At the LDA level, ScCd3AlO6 [R3m, #160] (under 16 GPa) shows a calculated minimum direct band gap of 0.661 eV. At the HSE12 level, Si4CGe3 [P-4m2, #115] (remark: doubtful) shows a calculated minimum direct band gap of 0.222 eV. At the B3LYP+SOC level, Ag2CdSiSe4 [I-42m, #121] (under uniaxial strain of +1% in the [001] direction) shows a calculated minimum direct band gap of 1.485 eV, an energy relative to the unstrained structure of 0.288 meV/atom and a σ (uniaxial, tension positive) of 0.337 GPa. At the MVS level, Ba3PtO4 [I4/mmm] shows a calculated minimum direct band gap of 2.406 eV. At the HSE06 level, BeO2 [Pa-3, #205] (+2% (001) biaxial strain) shows a calculated minimum direct band gap of 6.655 eV. According to HSE06, Pb3SnS4 [R-3m] has a calculated minimum direct band gap of 0.536 eV. According to HSE06+D3(BJ), Se [P3121, #152] ([11-20]–[0001] shear strain: +1.5%) has a calculated minimum direct band gap of 1.200 eV. When unstrained Se (P3221) is measured, the smallest direct gap is 1.95 eV (at an unstated temperature). At the HSE06+D3 level, SiF4 [I-43m] (at 4 GPa) shows a calculated minimum direct band gap of 11.18 eV. According to PBEsol, BaAg2S2 [I41/amd, #141] has a calculated minimum direct band gap of 1.978 eV. According to PBEsol, K2MgH4 [I4/mmm, #139] has a calculated minimum direct band gap of 3.726 eV. According to HSE06, ordered RbSnP0.5Sb0.5 [P3m1, #156] has a calculated minimum direct band gap of 0.596 eV. According to HSE06, tetragonal BaWO4 (under 3 GPa) has a calculated minimum direct band gap of 6.393 eV. At the r2SCAN+rVV10 level, YScIn2N4 [C2/m, #12] shows a calculated minimum direct band gap of 2.390 eV. According to vdW-DF-cx, ordered Mg0.75Zn0.25O [P4/mmm, #123] (under uniaxial strain of -1.5% in the [100] direction) has a calculated minimum direct band gap of 3.650 eV. At the RS-DDH level, Rb2CsNbO4 [I-42m, #121] shows a calculated minimum direct band gap of 6.670 eV. At the SCAN0 level, SiC [Imm2, #44] shows a calculated minimum direct band gap of 3.421 eV. Measurements on SiC (3C, F-43m) find a smallest direct gap of 6.0 eV (298 K). According to HSE06, In4GaAs4Sb [I-4m2] has a calculated minimum direct band gap of 0.219 eV. At the revPBE0 level, cooperite (PtS) shows a calculated minimum direct band gap of 2.524 eV. In the lab, it shows a band gap of 0.64 eV (thermal gap). At the DD-r2SCANH level, GaAl2P3 [I-4m2] (+1% biaxial strain in the (001) plane) shows a calculated minimum direct band gap of 2.582 eV. At the r2SCAN level, InAlBP3 [Cm, #8] (under uniaxial strain of +1.2% in the [010] direction) shows a calculated minimum direct band gap of 1.036 eV. According to r2SCAN, CaWO4 [I41/a] (-3% uniaxial strain along [001]) has a calculated minimum direct band gap of 4.587 eV. At the HSE06 level, Cu2Al2S3Te [C2] (+0.75% biaxial strain in the (100) plane) shows a calculated minimum direct band gap of 2.363 eV. According to DD-r2SCANH, CsRb2Ir3O6 [Cm, #8] has a calculated minimum direct band gap of 3.885 eV. At the WC level, Ag2PbSiS2Se2 [C2, #5] shows a calculated minimum direct band gap of 0.970 eV. According to r2SCAN+D4+SOC, ordered In0.2Ga0.6Al0.2N [R3m, #160] has a calculated minimum direct band gap of 1.188 eV. At the HSE06 level, CdMg2Se2Te [Cmc21, #36] shows a calculated minimum direct band gap of 2.778 eV. At the DD-RSH-CAM level, Au2AsPO8 [C2, #5] (ε = +3.6% along [010], all other strain components zero) shows a calculated minimum direct band gap of 5.369 eV. At the r2SCAN level, ordered BaTe0.25Se0.75 [R-3m, #166] shows a calculated minimum direct band gap of 2.346 eV. According to HSE06, zinc-blende BeTe (+2.4% (110) biaxial strain) has a calculated minimum direct band gap of 4.018 eV. In the lab, unstrained BeTe (F-43m) shows a smallest direct gap of 4.1 eV (298 K). At the HSEsol level, ordered MgSe0.2Te0.8 [I-4m2, #119] (-3% (001) biaxial strain) shows a calculated minimum direct band gap of 2.881 eV. According to HSE06, Rb2NaRhI4Br2 [C2/m] (at 1 GPa) has a calculated minimum direct band gap of 2.317 eV. According to B1WC, chalcopyrite AgAlSe2 [I-42d] has a calculated minimum direct band gap of 2.195 eV. As measured, it has a band gap of 2.55 eV (chalcopyrite).